Simulation summary

1. TiSe2 in P21/c: DFT-r2SCAN average distance between Ti and its 7 nearest neighbours 2.631 angstrom
2. La2ScInO6 in R-3: DFT-PBEsol min. optical phonon freq. at Γ (imag. as negative) -75.65 1/cm
3. Zn2SCl2 in P-3m1: optB88-vdW enthalpy of formation -1.09 eV atom⁻¹
4. B5N3AsP in Amm2: DFT-r2SCAN DOS within ~0.4 eV of E_F 0.127 states/eV per atom, maximum zone-centre vibrational frequency of the computational cell 1459 1/cm
5. Ra2MgCaSe4 in P2/m: r2SCAN+D3(BJ) static k value 17.0
6. TaVSi2P2 in P4mm, on the lattice of TaVSi2As2: MS2 DOS within ~0.2 eV of E_F 0.272 states/eV per atom
7. BaLiCu2 in R3m: DFT-HSE06 θ_D from elastic constants 178.0 K
8. In7NP6 in R3m: SevenNet-l3i5 (machine-learned potential) min. optical phonon freq. at Γ (imag. as negative) 32.83 1/cm
9. cubic ReO3, at 6 GPa: SOGGA DOS within ~0.2 eV of E_F 0.209 states/eV per atom, average Fermi velocity 9.057 10⁵ m/s, isotropically averaged Drude plasma energy 5.887 eV, ⟨ρλ⟩ (orientational average) 12.84 10⁻¹⁶ Ω m² [experiment: ReO3 (Pm-3m) at ambient pressure: plasma energy 5.5 eV]
10. CsRb2InBr4 in P2/m, +1.2% uniaxial strain along [010]: DFT-PBEsol average electronic part of the relative permittivity 3.161, static refractive index n(0) averaged over directions 1.778
11. HgCd3S2Se2 in R3m: HISS (remark: doubtful) theoretical direct band gap 0.409 eV
12. HgAsP in R3m: DFT-PBEsol (remark: doubtful: the gap is so narrow that the bands may be crossed or inverted) theoretical direct band gap 1.144 eV